Fe2MnSi (Fm-3m, no. 225), +3.6% shear strain between [110] and [001] | r2SCAN+SOC | density of states within about 0.2 eV of the Fermi energy: 0.916 states/eV per atom | largest on-site spin moment: 2.882 μ_B | largest magnitude of the atomic orbital moment μL: 0.021 μ_B
ordered GaAs0.8Sb0.2 (R3m, no. 160), at 3 GPa | GGA-PBEsol | average volume per atom: 22.8 Å3/atom
Sr2CuO4 (I4/mmm), at 4 GPa | r²SCAN | density of states within about 0.2 eV of the Fermi energy: 0.269 states/eV per atom
Mg2NH (R-3m) | HSE | average volume per atom: 11.0 Å3/atom
PdSO4 (C2/c) | PET-OMAD-S (machine-learned potential) | average volume per atom: 14.6 Å3/atom
SrCuIn2Ge (I4mm) | GGA-PBEsol | C33: 115.8 GPa | C44: 37.31 GPa | Drude plasma energy ħω_p averaged over directions: 4.725 eV | ab-plane unscreened plasma frequency: 5.396 eV | c-axis unscreened plasma energy: 2.958 eV | ρ × λ (directional average): 20.11 10⁻¹⁶ Ω m²
CsOsF6 (R-3m) | vdW-DF-C09 | average volume per atom: 17.3 Å3/atom
Al2Ga2N3P (Pmm2, no. 25) | r²SCAN | average volume per atom: 12.8 Å3/atom
Fe7Ni (Im-3m) | HSE | average volume per atom: 12.1 Å3/atom
Nb3Ta2V (R-3m, no. 166) | r2SCAN-L | density of states within about 0.4 eV of the Fermi energy: 1.071 states/eV per atom | energy of mixing ΔE_mix (reference states: TaV2 and TaNb2, both in space group Fd-3m): 20.42 meV/atom
Ag2Bi2KNa2Rb (Pm, no. 6) | GGA-PBEsol (remark: doubtful: the cell and its end members may not have kept one structure) | energy of mixing ΔE_mix (reference states: K3RbAg2Bi2 and Na3RbAg2Bi2, both in space group Pm): 14.80 meV/atom
Pd7Ti (Fm-3m, no. 225) | SCAN+rVV10 (remark: doubtful: it includes the strain energy of another functional's geometry) | formation enthalpy: -0.34 eV per atom
Ba2LaRuO6 (R-3), +2% uniaxial strain along [0001] | r²SCAN (remark: not the ground state) | average volume per atom: 15.8 Å3/atom; vs measured: unstrained Ba2LaRuO6 (P-1): volume = 15.59 Å³/atom (diffraction)
CaCr4MnSe8 (F-43m, no. 216), +1% uniaxial strain along [111], other dimensions held | r²SCAN (remark: without LO-TO splitting) | highest-frequency Γ mode without LO–TO splitting: 283 cm^-1
Au5Pt (C2/m, no. 12) | WC | average volume per atom: 17.0 Å3/atom
BaPdSiZn2 (I4mm, no. 107), +3% shear strain between [110] and [001] | SevenNet-l3i5 (machine-learned potential) | wavenumber of the lowest-lying optical phonon at the Brillouin zone centre (negative if imaginary): 62.93 cm^-1